GFN1-xTB (tight binding) predicts that ordered WTiS<sub>1.5</sub>Se<sub>2.5</sub> (P3m1) has a volume of 18 Å³ per atom.
r2SCAN gives PbGe (P63mc) an elastic constant C33 of 87.09 GPa, an elastic constant C44 of 19.82 GPa, a Poisson's ratio (Hill average) of 0.266, a longitudinal speed of sound in a polycrystal of 3.185 km/s, a transverse speed of sound in a polycrystal of 1.798 km/s and an elastic Debye temperature of 187.8 K.
PBE+rVV10L gives MnV<sub>3</sub> (Cmmm) a volume of 13 Å³ per atom.
PBEsol predicts that Pb3Se2Te (P-3m1) (+1.5% biaxial strain in the (0001) plane) has a volume of 30 Å³ per atom.
r2SCAN gives N<sub>6</sub>Nb<sub>4</sub>TaV (P-6) a density of states within about 0.4 eV of the Fermi level of 0.196 states/eV per atom.
PBE predicts that FeNi<sub>3</sub> (Fm-3m) has a mean Fermi velocity of 2.457 10⁵ m/s and a largest spin moment on one atom of 2.850 μB. In experiments on FeNi3 (Pm-3m), the ordered moment is 2.75 μB (for Fe, neutron diffraction).
LDA gives CdI2-type manganese iodide (under 4 GPa) (remark: not the ground state) a volume of 28 Å³ per atom.
PBEsol gives BeSiZr (P6<sub>3</sub>/mmc) a lowest optical phonon at the zone centre (negative if imaginary) of 188.3 cm⁻¹.
r2SCAN gives AlBa<sub>2</sub>OsS<sub>6</sub> (Fm-3m) a Poisson's ratio (Hill average) of 0.312, a longitudinal speed of sound in a polycrystal of 4.992 km/s, a transverse speed of sound in a polycrystal of 2.611 km/s and an elastic Debye temperature of 312.4 K.
HSE06@PBE gives SrAgSCl (P4/nmm) a calculated band gap of 2.2 eV.
SevenNet-l3i5 (machine-learned potential) predicts that FeNiO<sub>2</sub> (C2/m) (uniaxial strain ε = -1% along [010]) (remark: doubtful: it relaxed to a cell whose proportions differ from the given one's by over 8%) has an energy relative to the unstrained cell of 0.530 meV/atom and a uniaxial stress, positive in tension of -1.684 GPa.
r2SCAN gives ordered Ta<sub>0.5</sub>Nb<sub>0.5</sub>N (C2/m) ([001]–[010] shear strain: +3%) a mean distance to the nearest neighbour of 2.132 Å, a shortest distance from Nb to its first shell of neighbours of 2.173 Å and a longest distance from Nb to its first shell of neighbours of 2.373 Å.
HSE06@PBE predicts that zinc-blende cadmium telluride (-0.75% isotropic strain within the (001) plane) has a calculated smallest direct gap of 1.350 eV. Experiment gives unstrained CdTe (zinc blende, F-43m) a band gap of 1.5 eV.
PBEsol predicts that CuOSeY (R3m) has a volume of 17 Å³ per atom.
PBEsol gives HgPb<sub>2</sub>SnTe<sub>4</sub> (P4/mmm) (+4.5% biaxial (110) strain at constant perpendicular cell length) a density of states within about 0.2 eV of the Fermi level of 0.351 states/eV per atom, an energy relative to the unstrained cell of 39.05 meV/atom and a mean in-plane stress, positive in tension of 3.756 GPa.
vdW-DF-cx predicts that ordered Mg<sub>0.5</sub>Zn<sub>0.5</sub>Se (R3m) has a volume of 24 Å³ per atom.
SevenNet-l3i5 (machine-learned potential) predicts that YbNiSb (F-43m) (+1.2% biaxial strain in the (001) plane) has a volume of 22 Å³ per atom. Measurements on unstrained YbNiSb (F-43m) find a volume of 20.23 Å³/atom (diffraction).
LDA predicts that Ca<sub>2</sub>In<sub>2</sub>O<sub>5</sub> (Pmm2) has an energy relative to the Ima2 structure of 81.59 meV/atom.
r2SCAN predicts that SiTa (Cmmm) (remark: doubtful: it includes the strain energy of another functional's geometry) has an energy of formation of -0.2 eV per atom.
PBE gives rock-salt HfN (Fm-3m) a density of states within about 0.2 eV of the Fermi level of 0.304 states/eV per atom and a mean Fermi velocity of 10.90 10⁵ m/s.
PBEsol predicts that Cd3SeTe2 (Cm) (+0.5% uniaxial strain along [001]) has a longest distance from Se to its first shell of neighbours of 2.676 Å and a mean transverse strain of -0.203 %.
MACE-MPA-0 (machine-learned potential) predicts that InLa<sub>2</sub>O<sub>6</sub>Sc (P4/mmm) has an energy of formation of -2.9 eV per atom.
PBEsol predicts that Ni<sub>3</sub>Pt (C2/m) (uniaxial strain ε = +1% along [001]) has a net moment of 0.6 μB per atom. In the lab, unstrained Ni0.75Pt0.25 (alloy) shows a saturation moment per atom of 0.44 μB.
LDA predicts that CrHf<sub>3</sub>N<sub>7</sub>Nb<sub>3</sub> (Cm) (-0.75% isotropic strain within the (010) plane) has a volume of 10 Å³ per atom.